Simulation summary

1. Heusler Ru₂TiSn: HSE06 theoretical least direct gap 0.72 eV, theoretical band gap with spin-orbit coupling 0.65 eV
2. monoclinic AgGaSi₃H₂Br₃ in C2/m, #12: r²SCAN volume 22.1 Å³ per atom
3. CdIn3As3Te in R3m, neutral Cd vacancy: r2SCAN+rVV10 change of the net moment by a vacancy 0.00 μB
4. cubic ordered Sn₀.₁₂₅Ge₀.₈₇₅ in P-43m, #215: HSE06 theoretical least direct gap 0.12 eV, theoretical band gap with spin-orbit coupling 0.00 eV, density 5.34 g/cm³, energy above competing phases 35 meV/atom [measured: Sn0.125Ge0.875 (alloy, Fd-3m): band gap 0.44 eV (film, 295 K, micro-photoluminescence peak of the direct band-edge emission), band gap 0.46 eV (film, 295 K, photoluminescence peak)]
5. triclinic RbSeS in P-1, #2: r2SCAN+rVV10 mean surface energy of the equilibrium shape 0.23 J/m², share of the equilibrium shape on its main form of face 21 %, flatness of the equilibrium shape 1.12, elongation of the equilibrium shape 1.08, sphericity of the equilibrium shape 0.92, formation energy of a 5 nm particle -0.730 eV per atom
6. orthorhombic BaRh₃O₆ in Cmcm, #63: r²SCAN (remark: the magnetic order is undecided) net magnetic moment 0.00 μB per atom
7. orthorhombic YRhO₃ in Pnma, #62: r²SCAN density 6.99 g/cm³, energy above competing phases -45 meV/atom, cohesive energy 6.06 eV/atom
8. tetragonal Ta₃Ni₇Te₂ in P-4m2, #115: r²SCAN net magnetic moment 0.00 μB per atom
9. orthorhombic RaHfN₂ in Pna2₁, #33: r2SCANh theoretical least direct gap 2.61 eV, density 8.71 g/cm³, energy above competing phases 35 meV/atom
10. MgZn4O5 in I-4m2: HSE06 formation energy -1.76 eV per atom
11. tetragonal RbBaCaH₃S in P4/nmm, #129: HSE06 theoretical band gap 3.77 eV
12. rhombohedral Hf₂TiAu₂C₂ in R-3m, #166: r²SCAN shear modulus 89 GPa, Young's modulus 227 GPa
13. orthorhombic La₃NiBi in Pnma, #62: r²SCAN volume 31.1 Å³ per atom
14. tetragonal BaAgCuTe₂ in P4/nmm, #129: HSE06+D3 net magnetic moment 0.00 μB per atom
15. monoclinic K₁₉BaO(CN₂)₈F₃ in C2, #5: r2SCAN+rVV10 net magnetic moment 0.00 μB per atom
16. monoclinic PbGeWO₅ in C2/m, #12: r²SCAN formation energy -1.76 eV per atom